DFT results

ZrCr2CN2 (space group I4mm), under biaxial strain of -2.4% in the (001) plane | r2SCAN+rVV10 | electronic density of states near the Fermi level (within about 0.2 eV) 0.415 states/eV per atom | degree of spin polarisation around E_F 63.41 % | maximum spin magnetic moment on a single atom 2.808 μ_B
Nb2TaCN2 (space group Immm) | PBE | electronic density of states near the Fermi level (within about 0.2 eV) 0.427 states/eV per atom
Al2CuAg (space group P-6m2), (0001)-plane biaxial strain: -1.5%, cell clamped out of plane | PBEsol | electronic density of states near the Fermi level (within about 0.2 eV) 0.229 states/eV per atom | average in-plane stress (tensile positive) -4.285 GPa
rock-salt FeO | PBE | electronic density of states near the Fermi level (within about 0.2 eV) 0.606 states/eV per atom | Fermi-surface average of v_F 3.220 10⁵ m/s | degree of spin polarisation around E_F -98.98 % | maximum spin magnetic moment on a single atom 3.441 μ_B [experimental value: ordered moment = 4.03 μB (for Fe, for the composition Fe₀.₉₉O, at 8 K, by neutron diffraction, on a powder)]